Crystal; Symmetry; Case; measured; Functional; Remark; Result
TiCu4Al; Cmmm; -; -; PBEsol+DMFT; -; "maximum PM-phase persistent d-shell moment 0.155 μ_B; largest instantaneous d-shell magnetic moment 1.662 μ_B; QP mass enhancement 1.141"
Ti₃Ge; I4/mmm, no. 139; -; -; PET-OMat-S (machine-learned potential); -; formation energy from the elements -0.4 eV atom⁻¹
alpha-VIr; Cmmm, no. 65; -; volume = 13.67 Å³/atom (diffraction); MACE-MPA-0 (machine-learned potential); -; atomic volume 14 Å3/atom
Mg2NiN2; C2/m; +3% biaxial strain in the (001) plane, other dimensions held; -; MS-B86bl; -; density of states N(E) averaged over approximately E_F ± 0.2 eV 0.135 states/eV per atom
MgNi₂Ga; P6₃/mmc, no. 194; -; -; r2SCAN+rVV10; -; atomic volume 14 Å3/atom
Hf₂VIrO₈; Cmm2, no. 35; lattice parameters set to Hf₂NbIrO₈ values; -; PBEsol+DMFT; -; "maximum PM-phase persistent d-shell moment 0.138 μ_B; largest instantaneous d-shell magnetic moment 1.540 μ_B"
Lu₂O₃; Pnma, no. 62; lattice parameters set to Y₂O₃ values; unstrained Lu2O3 (Ia-3): band gap = 5.79 eV (optical spectra); B3LYP+SOC; -; computed band gap E_g 5.0 eV
NaAgHgGeSSe₃; P1, no. 1; -; -; HSE; doubtful; hole eff. mass (directional harmonic avg.) 1.035 m0
MgSc₂SiO₆; R3, no. 146; -; -; GW (G0W0 from HSE06); -; computed minimum direct band gap 7.984 eV
VFeF₆; R3̄, no. 148; -2% isotropic strain within the (0001) plane; -; PBEsol+SOC; -; net magnetic moment μ 0.4 μB/atom
Se₄O₉; R3̄, no. 148; -1% isotropic strain within the (0001) plane; -; r2SCAN+D3(BJ); -; frequency of the lowest Γ-point optical mode (negative values denote imaginary frequencies) 67.89 cm-1
RbBrCl2; P63/mmc; -; -; PBEsol+D4; doubtful; hole eff. mass (directional harmonic avg.) 2.143 m0